γ-InSe, 2D sheet, layer count 3 by LDA → valence band maximum below the vacuum level 5.53 eV
CuPt-ordered Ga0.5Al0.5As(11-20) slab (#160), 12.1 Å thin film by GGA-PBEsol → valence band maximum below the vacuum level 5.16 eV
ordered InP0.5Sb0.5(11-20) slab (#160), 4.4 Å thin film by RPBE → valence band maximum below the vacuum level 4.84 eV
WS2 (#194), 2D sheet, 1-layer slab by LDA → valence band maximum below the vacuum level 5.95 eV [experiment: WS2 (R3m): ionisation energy = 5.74 eV (film, 1 layer)]
In3PAsSb (Cm), (010) surface, 8.9 Å film by r²SCAN → valence band maximum below the vacuum level 5.11 eV
YSc3InN5(110) slab (#107), 6.9 Å thin film by GGA-PBE → valence band maximum below the vacuum level 3.53 eV
BaSnF6(11-20) slab (#148), 3.8 Å thin film by GGA-PBE → valence band maximum below the vacuum level 9.02 eV
ordered InSe0.5S0.5 (#160), 2D sheet, layer count 2 by HSE06@PBE (remark: doubtful) → valence band maximum below the vacuum level 6.46 eV